{"formula": "tetragonal La2ZnIn", "sg": "P4/mmm", "xc": "PBEsol", "electronic DOS in a window of about ±0.2 eV centered on the Fermi energy [states/eV per atom]": 0.924, "mean Fermi velocity ⟨v_F⟩ [10⁵ m/s]": 2.926, "arithmetic mean of the Voigt and Reuss shear moduli [GPa]": 22.71, "aggregate Young's modulus Y (VRH) [GPa]": 59.44, "C11 [GPa]": 68.16, "C12 [GPa]": 42.35}
{"formula": "(1 0 0)-oriented orthorhombic Hf3CoGe2 surface", "sg": "Pnma", "case": "film thickness 15.8 Å", "xc": "r²SCAN+rVV10", "specific surface energy [J/m²]": 2.1}
{"formula": "tetragonal Cu6TaVTe8", "sg": "P-4m2", "case": "neutral copper vacancy (site 1 of 3), simulation box of 32 atoms", "xc": "r2SCAN", "average nearest-neighbor outward relaxation at the defect site [Å]": -0.094, "largest displacement of a host atom [Å]": 0.107}
{"formula": "tetragonal Ir4Ni4Pd", "sg": "I4/mmm", "xc": "r2SCAN", "magnetic moment [μB per atom]": 0.6}
{"formula": "Pt6AuSn", "sg": "P4/mmm", "case": "neutral B interstitial, 32-atom cell", "xc": "MS1", "electronic DOS in a window of about ±0.4 eV centered on the Fermi energy [states/eV per atom]": 0.797}
{"formula": "rhombohedral KAg3ZrSeS3", "sg": "R3m", "xc": "PBEsol", "B_0 [GPa]": 31}
{"formula": "tetragonal Y4N3", "sg": "I4/mmm", "xc": "TM", "electronic DOS in a window of about ±0.4 eV centered on the Fermi energy [states/eV per atom]": 0.353}
{"formula": "V2RhC", "sg": "P63/mmc", "case": "(11-20) surface, 5.7 Å film", "xc": "PBEsol+DMFT", "long-time d-shell moment in the paramagnet (maximum over sites) [μ_B]": 0.379, "largest unscreened (instantaneous) d-shell local moment [μ_B]": 1.875, "quasiparticle mass renormalization": 1.315}
{"formula": "hexagonal BaGe2", "sg": "P6/mmm", "xc": "HSE06", "mean atomic volume [A^3/atom]": 28, "lab value": "BaGe2 (I41/amd): volume = 27.93 Å³/atom (diffraction)"}
{"formula": "MgPtAs", "sg": "F-43m", "case": "(110) surface, 12.8 Å film", "xc": "r2SCAN", "average nearest-neighbor distance ⟨d_NN⟩ [Å]": 2.536, "slab thickness d between the centres of the outermost atoms [Å]": 10.78, "minimum distance between any two atoms [Å]": 2.471}
{"formula": "(1 1 0)-oriented monoclinic Pd8Si2P surface", "sg": "C2/m", "case": "film thickness 3.9 Å", "xc": "HSEsol", "WF [eV]": 4.7}
{"formula": "TiPt3CuAg", "sg": "Pm", "xc": "r2SCAN", "mean atomic volume [A^3/atom]": 15}
{"formula": "FeAg3F7", "sg": "Cmmm", "case": "neutral F vacancy (4-fold site), 33-atom cell, from the pure elements", "xc": "PBEsol", "remark": "not the ground state", "ΔE_f [eV]": 2.0}
{"formula": "ZnInGeAs3", "sg": "Cm", "xc": "MACE-MPA-0 (machine-learned potential)", "lowest zone-center optical phonon frequency (negative if imaginary) [cm^-1]": 59.45}
{"formula": "(1 0 0)-oriented tetragonal Li2SrGeS4 surface", "sg": "I-42m", "case": "film thickness 6.5 Å", "xc": "HSE06", "electron affinity (EA) [eV]": 3.3}
{"formula": "(1 1 0)-oriented tetragonal Y3Co2Zn surface", "sg": "P4/mmm", "case": "film thickness 7.1 Å", "xc": "r2SCAN", "remark": "doubtful", "WF [eV]": 3.5}
{"formula": "CaRuRhC2", "sg": "I-4m2", "case": "(100) surface, 11.1 Å film", "xc": "r2SCAN", "average nearest-neighbor distance ⟨d_NN⟩ [Å]": 2.144, "slab thickness d between the centres of the outermost atoms [Å]": 10.74, "minimum distance between any two atoms [Å]": 1.848}
{"formula": "(0 1 0)-oriented orthorhombic K2TlBr3 surface", "sg": "Immm", "case": "film thickness 6.5 Å", "xc": "TASK", "VBM depth below vacuum [eV]": 6.0}
{"formula": "orthorhombic SrCuO2", "case": "cobalt substitutional on copper, sublattice concentration 1/8", "xc": "r²SCAN+rVV10", "highest spin moment of any atom [μ_B]": 2.018}
{"formula": "trigonal Nb3Fe7CoAl", "sg": "P3m1", "case": "neutral niobium vacancy (next to 12 Fe and 4 Nb), simulation box of 36 atoms", "xc": "PBEsol", "remark": "not the ground state", "electronic DOS in a window of about ±0.4 eV centered on the Fermi energy [states/eV per atom]": 1.151, "spin polarisation near the Fermi level [%]": -1.35, "highest spin moment of any atom [μ_B]": 1.548}
{"formula": "PdIn2", "sg": "Fm-3m", "xc": "TM", "remark": "doubtful: it includes the strain energy of another functional's geometry", "E_form [eV atom⁻¹]": -0.4}
{"formula": "Y2Rh5As2", "sg": "P4/mmm", "xc": "PBEsol", "electronic DOS in a window of about ±0.4 eV centered on the Fermi energy [states/eV per atom]": 0.552}
{"formula": "NbMnRh6", "sg": "P4/mmm", "case": "neutral Mn vacancy, 32-atom cell", "xc": "PBEsol", "electronic DOS in a window of about ±0.4 eV centered on the Fermi energy [states/eV per atom]": 0.998, "spin polarisation near the Fermi level [%]": 15.61, "total magnetization of the cell [μ_B]": 8.039, "highest spin moment of any atom [μ_B]": 3.084}
{"formula": "NaCl-type InAs", "case": "germanium substitutional on arsenic, sublattice concentration 1/16", "xc": "LDA", "electronic DOS in a window of about ±0.4 eV centered on the Fermi energy [states/eV per atom]": 0.527}